Within MACE-MPA-0+D3(BJ) (machine-learned potential), NbTaK2O6 (Fm-3m) is found to have a volume of 13.0 Å³ per atom.

Within DFT (PBE), PbZrSr2O6 (I4/m) is found to have a volume of 15.0 Å³ per atom.

LuNbO2Se2 (P-4m2) (at 2 GPa) was studied in MACE-MPA-0 (machine-learned potential), where its volume equals 19.9 Å³ per atom.

In the lab, MoN (P63mc) shows a volume of 10.01 Å³/atom (diffraction). Within PET-OMat-S (machine-learned potential), delta-molybdenum mononitride (P63mc) is found to have a volume of 10.1 Å³ per atom.

PbSi5Ge6 (P3m1) ([0001] axis strained uniaxially by -1%) was studied in SevenNet-l3i5 (machine-learned potential), where its volume equals 23.5 Å³ per atom.

2H-WSSe (+1% (0001) biaxial strain) was studied in r2SCAN+D3(BJ), where its volume equals 19.5 Å³ per atom.

Within DFT (PBE), BaSrTi2O6 (BST50) (Fm-3m) is found to have a volume of 12.7 Å³ per atom.

In the lab, Ti (P63/mmc) shows a volume of 17.64 Å³/atom (diffraction). Within DFT (PBE), fcc titanium is found to have a volume of 17.3 Å³ per atom.

Al3PAs2 (I-4m2) (+0.75% uniaxial strain along [100]) was studied in DFT-LDA, where its volume equals 21.7 Å³ per atom.

Experimentally, ZrC (Fm-3m) has a volume of 12.98 Å³/atom (298 K, diffraction). Within DFT (PBE), rock-salt zirconium carbide is found to have a volume of 13.0 Å³ per atom.

Within DFT (PBEsol), HfTa5C6 (P-3m1) (-1.2% uniaxial strain along [0001]) is found to have a volume of 11.1 Å³ per atom.

Pt2Co3Mn3 (P4mm) (-1% (001) biaxial strain) was studied in r2SCAN meta-GGA (remark: not the ground state), where its volume equals 13.4 Å³ per atom.

SnGe2Se2Te (P3m1) (-0.75% uniaxial strain along [11-20]) was studied in DFT (PBE), where its volume equals 26.5 Å³ per atom.

Within DFT (PBEsol), ZnN2O6 (Pa-3) (+3% uniaxial strain along [111]) is found to have a volume of 11.8 Å³ per atom.

Within DFT (PBEsol), TiSi3O8 (P-4m2) is found to have a volume of 18.8 Å³ per atom.

As measured, unstrained CdSe (P63mc) has a volume of 28.05 Å³/atom (diffraction). Within DFT (PBEsol), cadmoselite (cadmium selenide) (+1.6% (11-20) biaxial strain) is found to have a volume of 28.7 Å³ per atom.

Experiment gives GaF3 (R-3c) a volume of 11.77 Å³/atom (293 K, diffraction). GaF3 (gallium fluoride) (R-3c) was studied in DFT (PBEsol), where its volume equals 11.8 Å³ per atom.

Within PET-OMAD-S (machine-learned potential), Ge3Si3N8 (Cc) (-1% (100) biaxial strain) is found to have a volume of 11.3 Å³ per atom.

Zr3Ti2N5 (C2/m) (-4.5% biaxial strain in the (100) plane) was studied in DFT (PBE), where its volume equals 10.5 Å³ per atom.

WTiSi4 (Amm2) (-2.4% (001) biaxial strain) was studied in PET-OMat-S (machine-learned potential), where its volume equals 13.9 Å³ per atom.

AlPtMo6 (P-4m2) ([100] axis strained uniaxially by +3%) was studied in DFT (PBEsol), where its volume equals 15.3 Å³ per atom.

V2Lu2BaO7 (Imm2) was studied in PBE+U, where its volume equals 12.8 Å³ per atom.

Within PBE+U, EuGd4GeSi2 (I4/mcm) is found to have a volume of 26.1 Å³ per atom.

InBPSb (P3m1) was studied in PET-OMat-S (machine-learned potential), where its volume equals 20.7 Å³ per atom.